DFT results

| formula | symmetry | system | theory | remark | mean atomic volume [Å³ per atom] | expt. |
|---|---|---|---|---|---|---|
| YGaSn | P-62m | - | GGA-PBEsol | - | 22.6 | - |
| wurtzite InN | P63mc | -0.75% biaxial strain in the (0001) plane | GGA-PBE | - | 16.1 | unstrained InN (P63mc): volume = 15.39 Å³/atom (diffraction) |
| VWMoSi6 | Fmm2 | - | GGA-PBE | - | 13.4 | - |
| Pt4Au3 | R3m | +3% uniaxial strain parallel to [0001] | PET-OMat-S (machine-learned potential) | - | 16.7 | - |
| zinc-blende ZnS | F-43m | +2% uniaxial strain along [111] | Stillinger-Weber (force field) | - | 19.9 | unstrained ZnS (F-43m): volume = 19.78 Å³/atom (diffraction) |
| GaB5P6 | P31m | - | GGA-PBE | - | 13.0 | - |
| Au2PbPSb | Amm2 | - | GGA-PBE | - | 26.6 | - |
| In3As2Sb | P3m1 | - | MACE-MPA-0 (machine-learned potential) | - | 31.9 | - |
| Ti4AlN3 | P6_3/mmc | - | WC | - | 11.2 | volume = 11.33 Å³/atom (diffraction) |
| PtAu | Pm-3m | - | r²SCAN | - | 16.4 | - |
| ordered Al0.5Ga1.5O3 | Cm | - | GGA-PBEsol | - | 10.2 | - |
| Ni4GePt | P-6m2 | - | r²SCAN | - | 12.1 | - |
| InGaNSb | Cm | - | GGA-PBE | - | 20.8 | - |
| Zn2SeTe | Pmmm | - | GGA-PBE | - | 21.6 | - |
| hcp Ta | P63/mmc | - | PET-MAD-S 1.6 (machine-learned potential) | - | 18.5 | Ta (P-421m): volume = 18.41 Å³/atom (diffraction) |
| O3-type NaCrS2 | - | - | LDA | - | 16.7 | volume = 17.77 Å³/atom (300 K, diffraction) |
| TiPtSi2 | Pmmm | -1.2% uniaxial strain parallel to [010] | GGA-PBEsol | - | 13.9 | - |
| Co2GeO4 | Fd-3m | - | SevenNet-l3i5 (machine-learned potential) | - | 10.6 | - |
| InGa2Al3P6 | Cm | - | GGA-PBEsol | - | 21.1 | - |
| NaSc2AuO4 | C2/m | -0.8% uniaxial strain along [100] | MACE-MPA-0 (machine-learned potential) | - | 14.3 | - |
| ordered Hf0.75Ti0.25S2 | I-42m | - | PET-OMAD-S (machine-learned potential) | - | 19.6 | - |
| MgReS4 | P2/m | - | PET-OMat-S (machine-learned potential) | - | 17.9 | - |
| SrAl2HfO6 | R32 | at 8 gigapascals | SevenNet-l3i5 (machine-learned potential) | - | 9.9 | - |
| ordered Ge0.875Si0.125 | P3m1 | -0.75% uniaxial strain parallel to [11-20] | PET-OMAD-S (machine-learned potential) | - | 22.3 | - |
| rhombohedral LaOF | - | - | MACE-MPA-0 (machine-learned potential) | - | 16.1 | volume = 15.96 Å³/atom (diffraction) |
| 4H-SiC | - | P63mc symmetry prior to optimization | WC | - | 10.5 | SiC (R3m): volume = 10.33 Å³/atom (diffraction) |
| TiNbGe2 | Cmmm | - | r²SCAN | - | 16.4 | - |
| rock-salt SnTe | Fm-3m | - | LDA | - | 30.1 | volume = 31.11 Å³/atom (diffraction) |
| L12 Pd3Fe | - | - | GGA-PBEsol | - | 14.0 | - |
| W5MoN6 | P-6m2 | at 20 gigapascals | MS2 | - | 9.7 | - |
| ordered In0.125Ga0.875Se | P3m1 | -4.5% biaxial strain parallel to (0001) | PBE+D3(BJ) | - | 23.5 | - |
| LuCrO3 | Pnma | - | PET-OMat-S (machine-learned potential) | not the ground state | 11.0 | - |